## Cu$_3$Mn$_7$Li$_3$P$_7$ (Cm, monoclinic)
r²SCAN results
volume per atom: 16.3 Å³/atom

## Bi$_2$EuSrLi$_2$ (P-3m1, trigonal)
r²SCAN results
volume per atom: 28.9 Å³/atom

## cubic Laves phase Pd$_2$Eu
r²SCAN results
volume per atom: 19.5 Å³/atom

## Cr$_2$Cs$_3$F$_{12}$ (R3m, rhombohedral)
GGA-PBEsol results
volume per atom: 20.2 Å³/atom

## CaCoTe$_2$O$_6$ (P2$_1$/c, monoclinic)
PBE+U results
volume per atom: 14.1 Å³/atom

## GeO2 (F222)
GGA-PBE results
volume per atom: 26.0 Å³/atom
experiment: GeO2 (P42/mnm): volume = 9.26 Å³/atom (diffraction)

## AgCaLiC$_4$ (C2, monoclinic)
r²SCAN results
volume per atom: 16.6 Å³/atom

## BiAgCs$_2$F$_6$ (Fm-3m, cubic)
r2SCAN+rVV10 results
volume per atom: 20.0 Å³/atom

## LiCuCr2Se4 (R3m)
r2SCAN+rVV10 results
volume per atom: 18.6 Å³/atom

## KCrAs2S7 (C2)
r²SCAN results
volume per atom: 25.7 Å³/atom

## Cs3GdBr2Cl4 (C2/c)
GGA-PBE results
volume per atom: 47.2 Å³/atom

## BaWO4 (I41/amd)
HSE06 results
volume per atom: 19.4 Å³/atom

## CsLi2Bi (Fm-3m)
r2SCAN+rVV10 results
volume per atom: 29.2 Å³/atom

## SrTa2O6 (P4/mmm)
GGA-PBEsol results
volume per atom: 13.6 Å³/atom
experiment: SrTa2O6 (Pnma): volume = 13.12 Å³/atom (diffraction)

## CoBa$_3$O$_4$ (R-3c, rhombohedral)
r²SCAN results
volume per atom: 18.6 Å³/atom

## Tc$_9$MoLi$_{11}$O$_{40}$ (Amm2, orthorhombic)
r²SCAN results
volume per atom: 13.0 Å³/atom

## Ba2SrY4O9 (R3)
r²SCAN results
volume per atom: 16.7 Å³/atom

## Li2SiTeO6 (C2)
r2SCAN+rVV10 results
volume per atom: 10.0 Å³/atom

## FeCuCl$_4$ (P-42c, tetragonal)
r2SCAN+U results
volume per atom: 24.9 Å³/atom

## BaCrAs2 (Imm2)
GGA-PBE results
volume per atom: 24.6 Å³/atom

## MoTaLiO$_6$ (P-42$_1$m, tetragonal)
r²SCAN results
volume per atom: 11.2 Å³/atom

## Pt$_2$Ir$_2$Ba$_2$B (Imm2, orthorhombic)
r²SCAN results
volume per atom: 20.6 Å³/atom

## Lu$_2$NCl$_3$ (P2$_1$/m, monoclinic)
HSE06 results
volume per atom: 21.6 Å³/atom

## H$_5$O$_4$P (P1, triclinic)
r2SCAN+rVV10 results
volume per atom: 9.4 Å³/atom